Computed values

tetragonal LaNbO4 (I4_1/amd) / HSE06 hybrid DFT / computed E_g 5.74 eV [experimental value: LaNbO4 (monoclinic fergusonite, C2/c): band gap = 4.35 eV (powder, UV-vis diffuse reflectance)]
monoclinic HfS4Si (0 0 1) (C2/m) / r2SCAN meta-GGA / ionization potential (IP) 6.90 eV
tetragonal Li2OsSiSr (P4/nmm) / r2SCAN meta-GGA / B_0 33 GPa
triclinic CsI5Th2 (P-1) / r2SCANh / ΔE_f -1.40 eV per atom